Computed values

Formula; System; Method; Calculated band gap [eV]; experimental value
cubic SrSi₂; (0 0 1) surface, 4.9 Å thick; revTPSS; 0.00; bulk SrSi2 (P4132): band gap 0.04 eV (infrared optical conductivity)